formula	space group	system	method	remark	highest zone-center phonon frequency [cm-1]	experiment
CoLaBaO4	I4mm, tetragonal	-	DFT-PBEsol	without LO-TO splitting	602	-
Hg5S4Te	R3m, rhombohedral	-	Stillinger-Weber (force field)	without LO-TO splitting	344	-
ZnAlBTe4	I-4	-	SevenNet-0 (machine-learned potential)	without LO-TO splitting	491	-
LiPS	P21/m, monoclinic	-	r²SCAN+rVV10	without LO-TO splitting	509	-
GaLa2SbTe6	Cm, monoclinic	-	rVV10	without LO-TO splitting	206	-
Al3InP3Sb	Pmm2, orthorhombic	+3% biaxial strain in the (001) plane, other dimensions held	PET-OMAD-S (machine-learned potential)	without LO-TO splitting	388	-
Cd2SrBa2	P-3m1, trigonal	-	hybrid DFT (HSE06)	without LO-TO splitting	104	-
ZnPt2Ag	I-4m2, tetragonal	-	hybrid DFT (HSE06)	without LO-TO splitting	186	-
w-BN	P63mc	+1.5% shear strain between [11-20] and [1-100]	DFT-PBEsol	without LO-TO splitting	1117	unstrained BN (hexagonal, AA' stacking, P63/mmc): highest zone-centre phonon 1367 cm⁻¹ (infrared spectroscopy)
Pt4MoW	P4/mmm, tetragonal	+2.4% uniaxial strain along [001]	hybrid DFT (HSE06)	without LO-TO splitting	237	-
PtPdCu8	P4/m, tetragonal	on the lattice of Ir8PdPt	DFT (r2SCAN)	without LO-TO splitting	149	-
RuSrTeO6	P312, trigonal	at 5 GPa	DFT (r2SCAN)	without LO-TO splitting	696	-
Y2Se3	P-3m1, trigonal	-	hybrid DFT (HSE06)	without LO-TO splitting	206	-
Sn2PbSi	P3m1	-	hybrid DFT (HSE06)	without LO-TO splitting	418	-
CoIrTiGe	I-4m2, tetragonal	+1% uniaxial strain along [001]	SG4	without LO-TO splitting	300	-
Al4NAs2P	P3m1, trigonal	-	hybrid DFT (HSE06)	without LO-TO splitting	722	-
ZnRu2W	Fm-3m, cubic	at 10 GPa	PET-MAD-S 1.6 (machine-learned potential)	without LO-TO splitting	266	-
Mg2Si2P3Sb	C2, monoclinic	-	PET-OMat-S (machine-learned potential)	without LO-TO splitting	453	-
GaRh2V	Fm-3m, cubic	-	PET-OMat-S (machine-learned potential)	without LO-TO splitting	196	-
4H-Ag	-	-1.2% uniaxial strain along [11-20]	hybrid DFT (HSE06)	without LO-TO splitting	151	-
Ge3SeTe2	P3m1, trigonal	-	DFT (LDA)	without LO-TO splitting	191	-
InYGe2O7	C2, monoclinic	+1% biaxial strain in the (001) plane	DFT-PBEsol	without LO-TO splitting	872	-
LaMoN3	Pmc21	+1.6% uniaxial strain along [010], other dimensions held	DFT-PBEsol	without LO-TO splitting	899	-
PdV2BaO8	P-3, trigonal	-1% biaxial strain in the (11-20) plane	DFT-PBEsol	without LO-TO splitting	933	-
Ti2MoAl	P4/mmm	-	hybrid DFT (HSE06)	without LO-TO splitting	321	-
ZrSn2S2Se4	P3m1	-	rVV10	without LO-TO splitting	295	-
SnSr3Li4GeN6	Cm, monoclinic	-	DFT (r2SCAN)	without LO-TO splitting	735	-
Ni3La2Ge	P-6m2, hexagonal	-	DFT-PBEsol	without LO-TO splitting	250	-
Au2Nb5Ta3	Amm2, orthorhombic	at 2 GPa	DFT (r2SCAN)	without LO-TO splitting	225	-
Pt3Ti2	C2/m, monoclinic	-	SevenNet-l3i5 (machine-learned potential)	without LO-TO splitting	220	-
Sn3SrTe3Se	Amm2, orthorhombic	-	DFT-PBEsol	without LO-TO splitting	141	-
GaAg2LuS4	I-4, tetragonal	-	DFT-PBEsol	without LO-TO splitting	341	-